Computed values

Calculations on S<sub>7</sub>Sn<sub>4</sub>Te (P3m1, trigonal) with HISS yield an electron effective mass of 0.43 m_e.

Calculations on Br<sub>3</sub>C<sub>2</sub>N (P2<sub>1</sub>/c, monoclinic) (at 1.5 GPa) with LDA yield a computed smallest direct gap of 2.981 eV.

Calculations on BiCu<sub>2</sub>LaO<sub>2</sub>Te<sub>2</sub> (Cmm2, orthorhombic) (Cmm2 order) with PBEsol (remark: doubtful: it relaxed to a cell whose proportions differ from the given one's by over 8%) yield a hole mass (harmonic mean over directions) of 0.469 m_e and an energy relative to the P4mm order of -4.325 meV/atom.

Calculations on AgSeTl (P4/nmm, tetragonal) with rev-vdW-DF2 yield an elastic constant C11 of 49.42 GPa, an elastic constant C12 of 22.02 GPa, an elastic constant C13 of 31.14 GPa, an elastic constant C33 of 39.68 GPa and an elastic constant C44 of -0.90 GPa.

With r2SCAN, we obtain for Al<sub>3</sub>S<sub>4</sub> (Cmmm, orthorhombic) an elastic Debye temperature of 554.5 K.

Calculations on HfSe<sub>8</sub>TaTiZr (Cm, monoclinic) (at 4 GPa) with rev-vdW-DF2 yield a volume of 21.4 Å³/atom.

With PET-OMat-S (machine-learned potential), we obtain for FeIn<sub>3</sub>Mg (Pm-3m, cubic) (remark: not the ground state) a volume of 25.1 Å³/atom.

Calculations on CuNiO<sub>2</sub> (C2/m, monoclinic) (spins 120° spiral) with HSE06 yield a magnetic moment of 0.00 μB/atom.

Calculations on CuH<sub>4</sub>Sr (I4/mcm, tetragonal) with PBEsol yield a volume of 11.7 Å³/atom.

With r2SCAN, we obtain for AsB<sub>4</sub>PSb<sub>2</sub> (Amm2, orthorhombic) a hole mass (harmonic mean over directions) of 0.220 m_e.

With PET-OMAD-S (machine-learned potential), we obtain for PTa (Fm-3m, cubic) a bulk modulus of 195 GPa. Experiment gives PTa (I41md) a bulk modulus of 225 GPa (synchrotron XRD in a diamond anvil cell).

Calculations on GeTa (P6<sub>3</sub>/mmc, hexagonal) with r2SCAN yield a density of 9.673 g/cm³, a mean distance to the nearest neighbour of 2.544 Å, a lattice constant a of 4.445 Å, a lattice constant c of 5.087 Å and a mean distance from the Ta site to its 4 nearest neighbours of 2.555 Å.

With PET-OMat-S (machine-learned potential), we obtain for CuO<sub>2</sub>Zn (P3m1, trigonal) (+1% uniaxial strain along [1-100]) an energy relative to the unstrained cell of 0.423 meV/atom and a uniaxial stress, positive in tension of 1.076 GPa.

Calculations on MgPt<sub>3</sub> (I4/mmm, tetragonal) with PBEsol yield a bulk modulus of 208 GPa.

Calculations on Ag3TlGa2Te6 (I-4) with r2SCAN yield a density of 6.157 g/cm³, a mean distance to the nearest neighbour of 2.700 Å, a lattice constant a of 6.425 Å, a lattice constant c of 37.45 Å and a mean distance from the Te site to its 4 nearest neighbours of 2.759 Å.

With TASK, we obtain for HfS<sub>2</sub> (P-6m2, hexagonal) a median energy of the optical transitions of 6.505 eV.

Calculations on FeGa<sub>2</sub>MnNi<sub>4</sub> (P4/mmm, tetragonal) (+3% uniaxial strain along [001]) with r2SCAN yield a magnetic moment of 1.11 μB/atom.

Calculations on BaCuF<sub>6</sub>Ni (C2, monoclinic) with PBEsol yield a largest spin moment on one atom of 1.751 μB.

With r2SCAN, we obtain for Co<sub>3</sub>N (P6<sub>3</sub>22, hexagonal) (spins alternating (0001) planes) a volume of 9.7 Å³/atom.

With r2SCAN, we obtain for AlGaNi<sub>6</sub>Si<sub>4</sub> (P6/mmm, hexagonal) a bulk modulus of 175 GPa.

With PET-OMAD-S (machine-learned potential), we obtain for NbS<sub>2</sub>Se<sub>6</sub>Sn<sub>3</sub> (P3m1, trigonal) (remark: doubtful: it includes the strain energy of another functional's geometry) a formation energy of -0.46 eV/atom.

With r2SCAN, we obtain for PtAu5 (P-62m) (-2% uniaxial strain along [1-100]) (remark: doubtful) an energy relative to the unstrained cell of 3.612 meV/atom.

Calculations on AgCoNi<sub>6</sub> (P2/m, monoclinic) with EAM (force field) yield a volume of 11.9 Å³/atom.

Calculations on Li<sub>2</sub>O<sub>7</sub>Si<sub>3</sub> (Pbcm, orthorhombic) (+1.6% uniaxial strain along [100]) with PET-OMat-S (machine-learned potential) yield an energy relative to the unstrained cell of 0.819 meV/atom and a uniaxial stress, positive in tension of 1.333 GPa.

Calculations on Li6MoO6 (R-3) with PET-MAD-S 1.6 (machine-learned potential) yield an elastic constant C44 of 57.96 GPa, a Poisson's ratio (Hill average) of 0.242, a longitudinal speed of sound in a polycrystal of 6.543 km/s, a transverse speed of sound in a polycrystal of 3.817 km/s and an elastic Debye temperature of 599.4 K.

Calculations on La<sub>3</sub>Mg<sub>3</sub>Pd<sub>2</sub>Ru (P-62m, hexagonal) with PET-OMat-S (machine-learned potential) yield an elastic constant C44 of 28.91 GPa, a Poisson's ratio (Hill average) of 0.381, a longitudinal speed of sound in a polycrystal of 3.587 km/s, a transverse speed of sound in a polycrystal of 1.573 km/s and an elastic Debye temperature of 184.1 K.

Calculations on CoGe<sub>2</sub> (P4<sub>2</sub>/mnm, tetragonal) with r2SCAN yield a volume of 16.5 Å³/atom.

Calculations on AgMg<sub>4</sub>NiPd<sub>2</sub> (R-3m, rhombohedral) with PBEsol yield a volume of 15.6 Å³/atom.

With HSE06, we obtain for GaLi<sub>2</sub>Se<sub>4</sub>Tl (I-42m, tetragonal) a volume of 25.0 Å³/atom.

Calculations on MnS<sub>2</sub>Zn (P3m1, trigonal) (spins ferromagnetic) with SCAN yield a largest spin moment on one atom of 4.315 μB.

With r2SCAN, we obtain for GeInMn (I4mm, tetragonal) a mean distance to the nearest neighbour of 2.696 Å, a lattice constant a of 3.371 Å, a lattice constant c of 10.00 Å and a mean distance from the In site to its 10 nearest neighbours of 3.090 Å.

With PBEsol, we obtain for CGaOY (R-3m, rhombohedral) (on the lattice of YAlCO) a shear modulus (Hill average) of 100.4 GPa, a Young's modulus (Hill average) of 251.5 GPa, an elastic constant C11 of 328.2 GPa, an elastic constant C12 of 85.79 GPa and an elastic constant C13 of 109.0 GPa.